Task: estimate the DFT (r2SCAN) result for CoPdO2 delafossite.
Answer: K_0 229 GPa
Experimentally, it has a bulk modulus of 224 GPa (3-layer polytype, powder, high-pressure XRD to 10 GPa).

Task: estimate the r2SCANh result for helvite (Be3Mn4Si3O12S).
Answer: K_0 125 GPa
In the lab, it shows a bulk modulus of 111 GPa (helvite, single crystal, single-crystal compression).

Q: What does HSE06+D3 give for rutile FeF2 (remark: D3 may have made this false)?
A: The K_0 is 109 GPa.
Experiment gives it a bulk modulus of 103.7 GPa (298 K, from measured elastic constants).

Task: estimate the optB88-vdW result for cubic ErPdSb [F-43m].
Answer: K_0 94 GPa